| formula | symmetry | case | functional | remark | result | observed |
|---|---|---|---|---|---|---|
| NiCuPt2Zr8 | I4/mmm | - | EAM (force field) | - | shear modulus (Hill average) 33.82 GPa; Young's modulus (Hill average) 92.61 GPa; highest zone-centre vibration of the computed cell 221.9 cm⁻¹; energy of mixing from Zr4PtCu and Zr4PtNi in the P4/mmm structure 0.887 meV/atom; Poisson's ratio (Hill average) 0.369; longitudinal speed of sound in a polycrystal 4.315 km/s | - |
| Ag2ZnZr | I-4m2 | - | optB88-vdW | - | density of states within about 0.2 eV of the Fermi level 0.415 states/eV per atom; mean Fermi velocity 4.524 10⁵ m/s | - |
| MgYIr2Ga2 | P-3m1 | +1% biaxial strain in the (0001) plane | r²SCAN | - | volume 17.8 Å³/atom | - |
| Hg2CdSe3 | Cmc2_1 | - | r²SCAN | - | highest zone-centre vibration of the computed cell 184.6 cm⁻¹ | - |
| AlAuHf | P6_3/mmc | - | PET-MAD-S 1.6 (machine-learned potential) | - | elastic Debye temperature 295.1 K | - |
| CoSc6O12 | R-3 | - | r²SCAN | - | lowest optical phonon at the zone centre (negative if imaginary) 41.36 cm⁻¹ | - |
| TaHfO4 | I4_1md | in the unit cell of HfVO4 | GGA-PBEsol | - | lowest optical phonon at the zone centre (negative if imaginary) -138.3 cm⁻¹ | - |
| AlB2-type YSi2 | - | uniaxially strained by +1.6% along [0001] | r²SCAN | doubtful | energy relative to the unstrained cell 1.920 meV/atom | - |
| Zn2HgCdMg2Te6 | P2 | under biaxial strain of -1.2% in the (001) plane | TPSSh | - | calculated smallest direct gap 1.141 eV | - |
| GaAg2BS4 | I-4 | - | r²SCAN | - | density 4.700 g/cm³; mean distance to the nearest neighbour 2.138 Å; lattice constant a 5.605 Å; lattice constant c 9.551 Å; mean distance from the B site to its 4 nearest neighbours 1.939 Å | - |
| V10ScZr | C2/m | - | GGA-PBEsol | - | volume 14.4 Å³/atom | - |
| ZnGeSb | P-3m1 | - | PET-OMAD-S (machine-learned potential) | - | formation energy 0.12 eV/atom | - |
| AuPtW | P4/nmm | - | MACE-MPA-0 (machine-learned potential) | - | elastic constant C44 41.31 GPa; Poisson's ratio (Hill average) 0.377; longitudinal speed of sound in a polycrystal 3.749 km/s; transverse speed of sound in a polycrystal 1.668 km/s; elastic Debye temperature 219.9 K | - |
| Sc2ZnGa | P4/mmm | - | GGA-PBEsol | - | bulk modulus 86 GPa | - |
| CuCo3 | I4/mmm | - | GGA-PBEsol | - | density of states within about 0.2 eV of the Fermi level 1.280 states/eV per atom; mean Fermi velocity 2.450 10⁵ m/s; spin polarisation near the Fermi level -74.98 %; largest spin moment on one atom 1.704 μB | - |
| SnCuLi2 | F-43m | - | PET-MAD-S 1.6 (machine-learned potential) | - | volume 15.2 Å³/atom | volume = 15.49 Å³/atom (diffraction) |
| CdSr2I6 | P-31m | at a pressure of 1.5 GPa | HSE06+BSE | - | refractive index at 589 nm with excitons 2.266 | - |
| CaCdNH | P63mc | - | PBEsol+D3(BJ)-ATM | without LO-TO splitting | highest zone-center phonon 1479 cm-1 | - |
| Sn2ReZrS8 | C2/m | - | GGA-PBEsol | - | lowest optical phonon at the zone centre (negative if imaginary) 12.94 cm⁻¹ | - |
| Sn2Si3Ge5 | R3m | +2.25% shear strain between [0001] and [1-100] | r²SCAN | - | energy relative to the unstrained cell 1.624 meV/atom; shear stress 0.957 GPa | - |
| CdAg2GeTe2Se2 | C2 | - | PBE0 | - | volume 29.3 Å³/atom | - |
| HfAgKF6 | P312 | - | LDA | - | formation energy -3.25 eV/atom | - |
| Zn3Sr2Ge | Pmm2 | - | r2SCAN+D3(BJ) | - | density of states within about 0.2 eV of the Fermi level 0.473 states/eV per atom | - |
| NiCu2Ir2 | R-3m | in the unit cell of Ir2Cu2Pd | HSE | without LO-TO splitting | highest zone-center phonon 223 cm-1 | - |
| Rb2MgH4 | I4/mmm | - | WC | - | volume 17.2 Å³/atom | - |
| Ga3Pd | Cmcm | - | r²SCAN | - | density of states within about 0.2 eV of the Fermi level 0.332 states/eV per atom | - |
| Y6As2PSb3 | C2/m | - | HSE | - | density of states within about 0.4 eV of the Fermi level 0.104 states/eV per atom | - |
| LiKS | P-6m2 | - | GGA-PBEsol | - | lowest optical phonon at the zone centre (negative if imaginary) 129.9 cm⁻¹; mean electronic relative permittivity 3.639; mean lattice thermal conductivity at 300 K 3.519 W/(m K); lattice thermal conductivity across the c axis at 300 K 4.010 W/(m K); lattice thermal conductivity along the c axis at 300 K 2.536 W/(m K); mean lattice thermal conductivity at 300 K with a single isotope of each element 3.584 W/(m K) | - |
| tetragonal perovskite NbKO3 | - | uniaxially strained by +1% along [001] | GGA-PBEsol | - | lowest optical phonon at the zone centre (negative if imaginary) -84.88 cm⁻¹; mean electronic relative permittivity 5.629; long-wavelength refractive index (mean over directions) 2.373; birefringence (extraordinary less ordinary index) -0.257 | unstrained NbKO3 (Amm2): electronic permittivity = 4.69, refractive index = 2.21 (single crystal); unstrained NbKO3 (orthorhombic, Amm2): size of the birefringence = 0.1323 (single crystal, at 1064 nm) |
| AlN | Fm-3m | under biaxial strain of -2.4% in the (001) plane | r2SCAN+D3(BJ)-ATM | - | lowest optical phonon at the zone centre (negative if imaginary) 374.6 cm⁻¹; mean electronic relative permittivity 4.660; long-wavelength refractive index (mean over directions) 2.159; birefringence (extraordinary less ordinary index) 0.046 | unstrained AlN (P63mc): electronic permittivity = 4.6; unstrained AlN (phase not stated): refractive index = 2.2 (visible light) |
| Mo3S4SeTe | Cm | at a pressure of 4 GPa | r2SCAN+D3(BJ) | - | lattice constant a 12.43 Å; lattice constant b 3.219 Å; lattice constant c 9.681 Å; density 6.275 g/cm³; mean distance to the nearest neighbour 2.430 Å; shortest distance from Mo to its first shell of neighbours 2.376 Å | - |
| In5P4As | I-4 | - | r²SCAN | - | formation energy -0.38 eV/atom | - |